First-principles data

## SiGe2N4 (P21/m)
PBE results
atomic volume: 12.0 Å3/atom

## AuSn2Sb2 (Aea2), -1% biaxial strain in the (001) plane
PBEsol results
atomic volume: 25.2 Å3/atom

## trigonal tungsten rhenium oxide W2ReO9 (P-3m1)
PBEsol results
atomic volume: 13.7 Å3/atom

## hexagonal AlBaBO3F2 (P-62c)
revPBE results
atomic volume: 13.2 Å3/atom
observed: AlBaBO3F2 (P63/m): volume = 12.12 Å³/atom (diffraction)

## PbCd3Se4 (Cm), -2.4% biaxial strain in the (100) plane
LDA results
atomic volume: 26.6 Å3/atom

## rhombohedral magnesium zinc titanium oxide MgZnTi2O6 (R3), -0.5% biaxial strain in the (0001) plane
PBE results
atomic volume: 10.5 Å3/atom

## ZrSi5C6 (P31m)
PBEsol results
atomic volume: 11.3 Å3/atom

## trigonal SiGe (P-3m1)
LAK results
atomic volume: 22.1 Å3/atom

## rhombohedral barium zinc fluoride BaZnF4 (R-3m), at 10 GPa
PET-OMat-S (machine-learned potential) results
atomic volume: 14.0 Å3/atom
observed: BaZnF4 (Cmc21) at ambient pressure: volume = 14.79 Å³/atom (10 K, diffraction)

## Ni7Au (P4/mmm), -3% biaxial strain in the (001) plane
PBE results
atomic volume: 11.5 Å3/atom

## rhodochrosite (MnCO3)
PBEsol results
remark: not the ground state
atomic volume: 10.1 Å3/atom
observed: volume = 10.32 Å³/atom (diffraction)

## cubic zinc cadmium gallium oxide ZnCdGa4O8 (F-43m)
MACE-MPA-0 (machine-learned potential) results
atomic volume: 11.4 Å3/atom

## trigonal Mo3Ti3C2N4 (P-3m1)
PET-OMat-S (machine-learned potential) results
atomic volume: 10.3 Å3/atom

## orthorhombic GaAlInScN4 (Imma), -1.6% biaxial strain in the (010) plane
PBEsol results
atomic volume: 10.1 Å3/atom

## orthorhombic ZrSi2O6 (C222), +2% uniaxial strain along [100]
rigid-ion Morse (force field) results
atomic volume: 17.8 Å3/atom

## tetragonal barium titanium tin oxide Ba2TiSnO6 (P4mm)
PBEsol results
atomic volume: 13.5 Å3/atom

## rhombohedral gold aluminum iodide AuAlI4 (R-3m), at 1 GPa
PBE+D3(BJ) results
atomic volume: 29.9 Å3/atom

## monoclinic Pb2GeSi5 (Cm), -3% uniaxial strain along [010]
PET-OMAD-S (machine-learned potential) results
atomic volume: 24.2 Å3/atom

## rhombohedral Sn2CSi (R3m)
PBE results
atomic volume: 21.9 Å3/atom

## cubic Ga-Ag compound GaAg (Pm-3m)
PBEsol results
atomic volume: 16.9 Å3/atom
observed: volume = 15.94 Å³/atom (diffraction)

## orthorhombic zirconium nickel silicide ZrNiSi2 (Pmn21), +0.75% biaxial strain in the (100) plane
SevenNet-0 (machine-learned potential) results
atomic volume: 14.5 Å3/atom

## monoclinic titanium platinum sulfide TiPtS4 (P2/m), at 6 GPa
PBE results
atomic volume: 17.6 Å3/atom

## orthorhombic Gd-Ni-Ga compound GdNiGa2 (Cmmm)
PET-OMat-S (machine-learned potential) results
atomic volume: 18.6 Å3/atom

## tetragonal cobalt palladium silicide Co2Pd3Si10 (I4/mmm)
PBEsol results
atomic volume: 14.3 Å3/atom